Simulation summary

When NaCl-type AmP (001) (14.0 Å slab) is calculated with DFT (PBEsol), the total magnetic moment per atom is 3.00 μ_B/atom.
We ran r2SCAN meta-GGA on the (001) surface of BiAsS3 in Pnma (6.5 Å film) and found that its VBM depth below vacuum is 6.02 eV.
When Sn2HfSiO8 (010) in #71 (9.8 Å slab) is calculated with HSE03, the conduction band minimum below the vacuum level is 4.98 eV.
When Fe substituting for Ru in Ca6RuO8 in Fm-3m (1 in 4) is calculated with r2SCAN+rVV10, the average DOS within approximately ±0.4 eV of the Fermi level is 0.157 states/eV per atom, the DOS spin polarization near EF is -99.95 %, the total magnetic moment per cell is 12 μB and the largest single-site spin moment (m_max) is 4.053 μB.
When silicon-site gallium (site 2 of 3) in SnPt3La2Si4 in #21 (sublattice concentration 1/12) is calculated with r2SCAN meta-GGA, the a is 6.128 angstrom, the unit-cell edge length b is 6.150 angstrom, the length of lattice vector c is 10.22 angstrom, the doped-site bond distance d_avg, averaged over the 4 nearest neighbours is 2.534 angstrom and the per-atom volume change ΔV/V0 is 0.526 %.
We ran DFT (PBEsol) on V2Se3 (110) in #2 (8.0 Å slab) (remark: not the ground state) and found that its average DOS within approximately ±0.2 eV of the Fermi level is 0.604 states/eV per atom, its DOS spin polarization near EF is 28.84 % and its largest single-site spin moment (m_max) is 1.746 μB.
When a neutral gallium vacancy (site 1 of 3) in Ga4In3ZnBa2 in #115 (30-atom supercell, elemental reference states) is calculated with r2SCAN meta-GGA, the defect formation energy is 0.63 eV.
When UN2 in #225 is calculated with LDA+SOC, the V/N is 11.7 Å³ per atom. Experimentally, it has a volume of 12.40 Å³/atom (diffraction).
When platinum-site nickel (site 1 of 5) in ZnPt14V in #123 (sublattice concentration 1/28) is calculated with r2SCAN meta-GGA, the average DOS within approximately ±0.4 eV of the Fermi level is 1.028 states/eV per atom, the DOS spin polarization near EF is 0.25 %, the total magnetic moment per cell is 2.868 μB and the largest single-site spin moment (m_max) is 1.120 μB.
We ran DFT (PBEsol) on neutral interstitial hydrogen in Al6PtSr in #123 (32-atom supercell, elemental reference states) and found that its defect formation energy is 0.46 eV.
We ran DFT-LDA on Zn substituting for Pt in Ti3Pt in Pm-3n (1 in 8) and found that its average DOS within approximately ±0.4 eV of the Fermi level is 1.248 states/eV per atom.
We ran HSE06 hybrid DFT on the (0001) surface of BaAu3Bi3 in P63/m (4.8 Å film) (remark: doubtful) and found that its average DOS within approximately ±0.2 eV of the Fermi level is 0.434 states/eV per atom.
We ran HSE06 hybrid DFT on MgNi2P2 in I4/mmm and found that its average DOS within approximately ±0.2 eV of the Fermi level is 0.307 states/eV per atom.
We ran DFT (PBEsol) on platinum-site arsenic in L12 Pt3Ti (sublattice concentration 1/24) and found that its average DOS within approximately ±0.4 eV of the Fermi level is 0.842 states/eV per atom.
When Zr2Ni2GaSb in I-42d is calculated with DFT (PBEsol) (remark: without LO-TO splitting), the highest-frequency Γ mode without LO–TO splitting is 258 cm^-1.
When the (001) surface of MgTaGe in P4/nmm (14.0 Å film) is calculated with vdW-DF3-opt2, the computed VBM–CBM gap is 0.00 eV.